Calculated properties

- SrWO4 [Cmc21], (110) surface, 7.5 Å film: DFT-HSE06 calculated smallest direct gap 4.849 eV
- MgTiTa [P4/nmm], Sc$_{\mathrm{Ta}}$ center, 1 in 8: DFT-r2SCAN substitution energy 0.64 eV
- NbGe (001) surface [P2$_{1}$3], 12.7 Å film: DFT-PBEsol surface energy 1.92 J/m2
- CsTe [Pbam], Ba substituting for Cs, 6.25% Ba: B1WC calculated widest gap near the Fermi level 0.877 eV, net spin moment of the cell 1 μB, largest spin moment on one atom 0.147 μB
- RbPt$_{2}$Se$_{3}$ [R$\bar{3}$m], neutral V$_{\mathrm{Se}}$ center, 24-atom cell, from the pure elements: DFT-r2SCAN defect formation energy 2.91 eV
- UIr2 [Fd-3m], Zr substituting for U, 1 in 8: DFT-PBEsol substitution energy -0.54 eV
- AuAlS2 [P42/m]: DFT-PBEsol mean electron mass 0.51 m_e
- LaRhIn2 [Cmcm]: DFT-r2SCAN lattice constant a 4.572 Å, lattice constant b 10.13 Å, lattice constant c 8.022 Å, density 8.426 g/cm³, mean distance to the nearest neighbour 2.736 Å, shortest distance between two atoms 2.639 Å; vs experiment: a = 4.482 Å (polycrystal, X-ray diffraction, on the paper's own axes)
- Ca$_{2}$MgO$_{3}$ (001) surface [Immm], 14.6 Å film: DFT-HSE06 surface energy 1.51 J/m2
- ordered Hf$_{0.5}$Zr$_{0.5}$Ga$_{3}$ [P4/mmm], neutral V$_{\mathrm{Ga}}$ center (next to 8 Ga and 4 Hf), 32-atom cell: DFT-PBEsol density of states within about 0.4 eV of the Fermi level 0.346 states/eV per atom
- Ni$_{2}$Cu$_{3}$Al$_{3}$ [P$\bar{6}$2m], Ga$_{\mathrm{Al}}$ center, 1 in 9: DFT (LDA) (remark: doubtful: it includes the strain energy of another functional's geometry) substitution energy 0.41 eV
- TaFePt14 [P4/mmm], neutral Pt vacancy (site 3 of 5), 32-atom cell: DFT-r2SCAN mean outward shift of the defect site's first shell of neighbours -0.037 Å, largest shift of a host atom 0.070 Å
- Mn2Al [I4/mmm], (110) surface, 9.7 Å film: rMS-RPBEl density of states within about 0.2 eV of the Fermi level 0.827 states/eV per atom
- cubic cadmium peroxide, neutral V$_{\mathrm{Cd}}$ center, 24-atom cell, Cd-rich: DFT-PBEsol defect formation energy 2.97 eV
- V4N2PAs [P-6m2], (11-20) surface, 6.0 Å film: DFT-r2SCAN surface energy 1.70 J/m2
- Nb5Ir7 [Pmm2], neutral Nb vacancy (site 3 of 3), 24-atom cell, Ir-rich: MS0 (remark: doubtful: it includes the strain energy of another functional's geometry) defect formation energy 2.52 eV
- CoCu$_{3}$Al$_{6}$ (11$\bar{2}$0) surface [P3m1], 4.1 Å film: EAM (force field) surface energy 1.15 J/m2
- YSc$_{3}$Sb$_{4}$ [Cmmm]: DFT-PBEsol density of states within about 0.4 eV of the Fermi level 0.195 states/eV per atom
- wurtzite zinc sulphide: DFT-r2SCAN hole mass (harmonic mean over directions) 0.497 m_e; vs experiment: hole mass = 1.4 m_e (along c, top)
- La$_{4}$Zn$_{3}$Ga (11$\bar{2}$0) surface [R$\bar{3}$m], 7.8 Å film: DFT-PBEsol calculated band gap 0.00 eV
- H2I3 [Fdd2], Te substituting for I (site 1 of 2), 1 in 18: PBEsol+D3(BJ) (remark: doubtful) density of states within about 0.4 eV of the Fermi level 0.247 states/eV per atom
- TiNb2Mo6 [P-1]: DFT-r2SCAN volume 16.1 Å³/atom
- Rh$_{8}$Sn (110) surface [I4/mmm], 11.5 Å film: DFT-r2SCAN work function 4.92 eV
- CaAu$_{2}$Si$_{2}$, film, in (100) orientation,, about 11 Å thick: DFT-PBEsol calculated band gap 0.00 eV
- TaRh2 [Cmmm], (010) surface, 17.9 Å film: r2SCAN+rVV10 work function 4.90 eV
- TaTiV$_{2}$Si$_{2}$ [P4mm]: MS1 density of states within about 0.4 eV of the Fermi level 0.450 states/eV per atom
- Al2PAs [P-6m2]: PET-OMAD-S (machine-learned potential) bulk modulus 90 GPa
- NbOBr3 [P-421m], Se substituting for Br (1-fold site), 1 in 24: r2SCAN+rVV10 (remark: doubtful) calculated widest gap near the Fermi level 0.792 eV
- La$_{2}$ScTiO$_{6}$ (010) surface [P2$_{1}$/c], 5.7 Å film: DFT-PBEsol net moment 0.10 μB/atom
- VSiTe [P4/nmm], sheet, 1 layer: DFT (LDA) density of states within about 0.2 eV of the Fermi level 0.652 states/eV per atom
- MgPtIn [F$\bar{4}$3m]: PET-OMat-S (machine-learned potential) energy of formation -0.60 eV/atom
- IrCo$_{2}$Al (110) surface [P4/mmm], 5.5 Å film: DFT-r2SCAN largest spin moment on one atom 1.864 μB